crystal; space group; system; theory; total magnetic moment per atom [μB per atom]; expt.
brannerite O6Ti2U; -; (0 1 0) facet, 5.6 Å thin film; EV93; 0.22; -
Co3NiPd3; R3m, rhombohedral; (11-20) facet, 5.2 Å thin film; PBEsol; 1.04; -
Al2Co2Ni3; C2/m, monoclinic; (0 0 1) facet, 11.2 Å thin film; WC; 0.50; -
ilmenite NiTiO3; R-3; -; HSE06; 0.40; saturation moment per atom = 0.446 μB (in a saturating field, 1.5 K, pulsed-field magnetisation)
Co4Rh3; R3m, rhombohedral; (11-20) facet, 6.5 Å thin film; r²SCAN; 1.49; -
FePt3; I4/mmm, tetragonal; -; r²SCAN; 1.07; FePt3 (disordered, Fm-3m): saturation moment per atom = 1 μB (disordered by plastic deformation, 24.9 at.% Fe)
Cu8Al; -; (100) film, about 8 Å thick ({110} on the underlying cubic axes), with Co for the outermost Cu; HSE06; 0.65; -
half-Heusler IrMnSn; -; -; TM; 1.18; -